Simulation summary

trigonal MgLaZn2Ge2 (P-3m1, trigonal)
functional: r²SCAN
E_form: -0.47 eV/atom

hexagonal Zn3Ru (P63/mmc, hexagonal)
functional: r²SCAN
E_form: -0.13 eV/atom

tetragonal Mg2Cd2ZnTe5 (I-4m2, tetragonal)
functional: r²SCAN
conduction-band effective mass: 0.14 m₀

rhombohedral Ti3Si4C7 (R3m, rhombohedral)
functional: BEEF-vdW
E_form: -0.17 eV/atom

double perovskite Ba2LuSbO6
functional: r²SCAN
static relative permittivity: 20.3

moissanite-6H (silicon carbide), +1% biaxial strain in the (10-10) plane, other dimensions held
functional: PBEsol
remark: without LO-TO splitting
maximum zone-center phonon frequency (no LO-TO splitting): 910 cm⁻¹
expt.: unstrained SiC (3-layer polytype, F-43m): highest zone-centre phonon = 795 cm⁻¹ (Raman)

orthorhombic Y2MnCo2 (Immm, orthorhombic)
functional: r²SCAN
remark: doubtful
polycrystalline shear modulus in the Voigt-Reuss-Hill approximation: 24.45 GPa
polycrystalline Young's modulus (Hill): 66.21 GPa
polycrystalline Poisson's ratio ν (Hill average): 0.354
longitudinal acoustic velocity (polycrystalline average): 4.180 km/s
transverse wave speed cT in a polycrystalline solid: 1.987 km/s
Debye temperature ΘD from the average sound velocity: 250.3 K

monoclinic ordered GeS0.5Te0.5 (Cm, monoclinic)
functional: PBEsol
lowest optical phonon frequency at Γ (imaginary shown as negative): 59.77 cm⁻¹
average lattice thermal conductivity at 300 K: 1.525 W/m-K
average κL at 300 K (isotopically pure): 1.536 W/m-K

cubic CaYIr4 (F-43m, cubic), +3% biaxial strain in the (001) plane
functional: PET-OMat-S (machine-learned potential)
average volume per atom: 18.6 Å³ per atom

rhombohedral La2YAlO6 (R-3, rhombohedral)
functional: r²SCAN
average volume per atom: 13.1 Å³ per atom

monoclinic PdGeTe4 (P2/m, monoclinic)
functional: optPBE-vdW
E_form: -0.10 eV/atom

rhombohedral K5CuSbAs (R3m, rhombohedral)
functional: PET-MAD-S 1.6 (machine-learned potential)
E_form: -0.49 eV/atom

tetragonal NdPdGa6 (P4/mmm, tetragonal)
functional: optPBE-vdW
DOS within ~0.2 eV of EF: 1.051 states/eV per atom
spin polarisation of the electronic states near the Fermi level: 67.38 %
maximum local spin moment: 3.204 μ_B

MnOsSi4 (P4/mmm)
functional: MACE-MPA-0 (machine-learned potential)
lowest optical phonon frequency at Γ (imaginary shown as negative): 86.55 cm⁻¹

rhombohedral Mg4ZnSSe4 (R3m, rhombohedral)
functional: PBEsol
hole effective mass mh* harmonically averaged over directions: 0.455 m₀

tetragonal Ti2Mo2Pt (I4/mmm, tetragonal)
functional: r²SCAN
bulk resistivity at room temperature: 21.0 uOhm cm

orthorhombic LaOsSi3 (Fmm2, orthorhombic)
functional: LDA
DOS within ~0.4 eV of EF: 0.367 states/eV per atom

orthorhombic BaYCuSe3 (Cmcm, orthorhombic)
functional: PET-MAD-S 1.6 (machine-learned potential)
remark: without LO-TO splitting
maximum zone-center phonon frequency (no LO-TO splitting): 216 cm⁻¹

orthorhombic PtTiCuAl3 (Pmm2, orthorhombic)
functional: HSE06
E_form: -0.50 eV/atom

Ba6Sr2MgCa3 (Imm2)
functional: r²SCAN
average volume per atom: 52.7 Å³ per atom

NiAs-type aluminium phosphide
functional: r²SCAN
lowest optical phonon frequency at Γ (imaginary shown as negative): 181.2 cm⁻¹

tetragonal TaTi2AlB (P4/mmm, tetragonal)
functional: HSE06
average volume per atom: 15.4 Å³ per atom

BaAg2Si2 (I4/mmm), -2% biaxial strain in the (110) plane
functional: r²SCAN+SOC
DOS within ~0.2 eV of EF: 0.357 states/eV per atom
strain-induced change in total energy: 7.225 meV/atom
direction-averaged in-plane stress σip (positive for tension): -2.697 GPa

CuC2N3 (Cmcm), +2% biaxial strain in the (010) plane, other dimensions held
functional: HISS
calculated direct band gap: 4.660 eV

orthorhombic HgZn5Se6 (C222, orthorhombic)
functional: PBEsol
remark: without LO-TO splitting
maximum zone-center phonon frequency (no LO-TO splitting): 227 cm⁻¹

monoclinic Ba4SnSiO8 (Pm, monoclinic)
functional: r²SCAN+D3(BJ)-ATM
conduction-band effective mass: 0.58 m₀

MgLu2GeO6 (R3), +1.2% biaxial strain in the (0001) plane
functional: r²SCAN
lowest optical phonon frequency at Γ (imaginary shown as negative): 120.6 cm⁻¹
average electronic part of the relative permittivity: 3.871
n∞ (orientational average): 1.967
double refraction (ne − no): -0.050

rhombohedral ordered In0.5Al0.5N (R-3m, rhombohedral), at 5 GPa
functional: r²SCAN
ΔV/V: -2.103 %

tetragonal CaCuN (P42/mmc, tetragonal)
functional: HLE17
conduction-band effective mass: 0.36 m₀

ZnSb2S (R3m)
functional: r²SCAN+D3(BJ)
hole effective mass mh* harmonically averaged over directions: 0.253 m₀

cubic Ta2CrCo (Fm-3m, cubic)
functional: LDA
DOS within ~0.2 eV of EF: 0.919 states/eV per atom
mean carrier speed at the Fermi energy: 2.955 10⁵ m/s
spin polarisation of the electronic states near the Fermi level: 20.39 %
maximum local spin moment: 0.682 μ_B

InGa2AlSb4 (P-42m)
functional: PET-MAD-S 1.6 (machine-learned potential)
bulk elastic modulus: 46 GPa